TM predicts that the (11-20) surface plane of HfZr2NbN4 in R3m (7.9 Å film) has a work function of 3.4 eV. HISS gives the (101) surface plane of La3Ta2N6 in I4/mmm (4.0 Å film) a work function of 2.5 eV. r²SCAN gives the (100) surface plane of PtAgCu2 in I4/mmm (6.0 Å film) a work function of 4.9 eV. HSE12s predicts that the (10-11) surface of Cu3Ge in P63/mmc (12.2 Å film) has a work function of 4.4 eV. In the lab, Cu3Ge (Pmmn) shows a work function of 4.47 eV (epitaxial film on sapphire, average value, Kelvin probe force microscopy). HSE12s gives the (110) surface plane of Au4Ag4Sn in I4/mmm (12.6 Å film) a work function of 4.5 eV. GGA-PBEsol gives the (0001) surface plane of Ag2CuAl2 in R-3m (10.7 Å film) (remark: doubtful) a work function of 4.7 eV. HSE predicts that a (110) slab of Sr3MgIn2 (about 9 Å thick, with Cd for the outermost In) has a work function of 2.8 eV. rev-vdW-DF2 predicts that the (101) surface plane of Ba4AgIn in P4/mmm (15.9 Å film) has a work function of 2.3 eV. r²SCAN+rVV10 predicts that the (010) surface of VNiGe in P21/m (6.1 Å film) has a work function of 4.8 eV. GGA-PBEsol predicts that a (010) slab of W5Ag (about 14 Å thick ({100} on the underlying cubic axes), with Re for the outermost W) has a work function of 4.5 eV. GGA-PBEsol predicts that the (001) surface plane of Nb4SnSe8 in F-43m (15.8 Å film) has a work function of 4.7 eV. r²SCAN+D3(BJ) gives a 2D sheet of NbWS3Se in P21/m (1 layer) (remark: doubtful) a work function of 6.0 eV. r²SCAN predicts that the (111) surface of YbTl3 in Pm-3m (5.4 Å film) (remark: doubtful) has a work function of 3.7 eV. HSE12 gives a (110) slab of KNa2P (about 8 Å thick (on the ordered crystal's own axes), with Ag for the outermost Na) a work function of 3.3 eV. HSE predicts that the (100) surface plane of SrRh2SiAs in I4mm (6.2 Å film) has a work function of 3.9 eV. r²SCAN gives the (110) surface plane of Mo4Cr5 in I4/mmm (6.3 Å film) a work function of 4.8 eV. vdW-DF2 predicts that the (001) surface plane of Ni2Cu13 in P-1 (13.9 Å film) has a work function of 4.5 eV. MS-B86bl predicts that the (11-20) surface of InAu2Sb in P-6m2 (8.6 Å film) has a work function of 4.4 eV. rVV10 gives a 2D sheet of vanadium(IV) selenide in P63/mmc (4 layers) (remark: doubtful) a work function of 5.4 eV. As measured, VSe2 (P-3m1) has a work function of 5 eV (film, 1 layer, 300 K, synchrotron photoemission). r²SCAN gives the (100) surface plane of LaRu2Ge2 in I4/mmm (6.4 Å film) a work function of 4.1 eV. GGA-PBEsol predicts that titanium on the chromium site (next to 2 Br and 4 Te) in a sheet of Cr2Te2BrI (1 in 12) (remark: doubtful) has a work function of 5.2 eV. HSE predicts that the (110) surface plane of Ba2ZnIn in Fm-3m (5.8 Å film) has a work function of 2.5 eV. GGA-PBEsol predicts that the (100) surface plane of LaZnAs2 in P4/nmm (8.1 Å film) has a work function of 3.9 eV. r²SCAN+rVV10 predicts that the (111) surface plane of fcc palladium (17.9 Å film) has a work function of 5.3 eV. In experiments on it, the work function is 5.55 eV ((111) face).